First-principles data

SevenNet-l3i5 (machine-learned potential) predicts that In4SbAs3 (space group P3m1) (+0.8% biaxial strain in the (0001) plane) has a volume of 31.5 Å3/atom. rSCAN predicts that WP (space group P-6m2) has a volume of 14.5 Å3/atom. When WP (Pnma) is measured, the volume is 14.39 Å³/atom (diffraction). GGA-PBEsol gives Co3Ti3Ge2Si (space group P-6) (+1.2% [1-100] uniaxial strain) a volume of 13.1 Å3/atom. CHGNet 0.3.0 (machine-learned potential) gives MnS (space group R-3m) (biaxially strained by -1.5% in the (10-10) plane) a volume of 16.6 Å3/atom. In the lab, unstrained MnS (F-43m) shows a volume of 21.95 Å³/atom (diffraction). PET-MAD-S 1.6 (machine-learned potential) predicts that Ir3Ge7 (space group Im-3m) (+0.5% [001] uniaxial strain) has a volume of 16.6 Å3/atom. rev-vdW-DF2 gives half-Heusler TiNiSn (space group F-43m) a volume of 17.6 Å3/atom. Experimentally, it has a volume of 17.47 Å³/atom (diffraction). MACE-MPA-0 (machine-learned potential) gives Pt6GeSi2 (space group P31m) a volume of 15.3 Å3/atom. GGA-PBEsol gives Zn3Cd3S5Se (space group Cm) (biaxially strained by +1% in the (001) plane) a volume of 22.6 Å3/atom. PET-OMAD-S (machine-learned potential) gives GaScY6N8 (space group P2/m) a volume of 13.3 Å3/atom. PET-OMAD-S (machine-learned potential) predicts that Ti2CaBaO6 (space group P4/mmm) (+0.5% [110] uniaxial strain) has a volume of 12.0 Å3/atom. MACE-MPA-0 (machine-learned potential) predicts that Ru2KS6 (space group Fd-3m) has a volume of 22.2 Å3/atom. GGA-PBE predicts that HfW3S4O4 (space group Cmmm) (-1.5% biaxial strain in the (001) plane) has a volume of 15.0 Å3/atom. Stillinger-Weber (force field) predicts that Zn2SeTe (space group P3m1) (biaxially strained by +1.5% in the (11-20) plane) has a volume of 26.1 Å3/atom. GGA-PBE predicts that PbCs2F6 (space group Fm-3m) (under an applied pressure of 2 GPa) has a volume of 20.9 Å3/atom. GGA-PBEsol gives HgNa4Sb2 (space group R-3m) a volume of 33.2 Å3/atom. GGA-PBEsol predicts that Ga3ScO6 (space group Cm) (-1.2% biaxial strain in the (001) plane) has a volume of 11.0 Å3/atom. DFT-LDA gives h-BN (space group P6_3/mmc) (biaxially strained by -3% in the (0001) plane) a volume of 8.1 Å3/atom. Experimentally, unstrained BN (P63/mmc) has a volume of 9.04 Å³/atom (diffraction). MACE-MPA-0 (machine-learned potential) predicts that Fe6ZrGe6 (space group P6/mmm) (biaxially strained by -2.4% in the (11-20) plane) has a volume of 13.4 Å3/atom. When unstrained Fe6ZrGe6 (P6/mmm) is measured, the volume is 13.59 Å³/atom (diffraction). GGA-PBEsol predicts that CoNbO4 (space group Cmmm) (at 10 GPa) has a volume of 9.7 Å3/atom. Measurements on CoNbO4 (C2/m) at ambient pressure find a volume of 11.76 Å³/atom (diffraction). r²SCAN predicts that half-Heusler PtYSb has a volume of 23.8 Å3/atom. As measured, it has a volume of 23.05 Å³/atom (diffraction). CHGNet 0.3.0 (machine-learned potential) predicts that hexagonal Rb3Sb (space group P63/mmc) has a volume of 50.2 Å3/atom. GGA-PBEsol gives Bi-V a volume of 30.2 Å3/atom. Experiment gives Bi (R-3m) a volume of 35.38 Å³/atom (diffraction). PET-OMAD-S (machine-learned potential) predicts that Tl5Sb4Bi (space group I-4m2) has a volume of 37.3 Å3/atom. PBE+D3(BJ) predicts that GaSbSeTe2 (space group R3m) has a volume of 27.0 Å3/atom.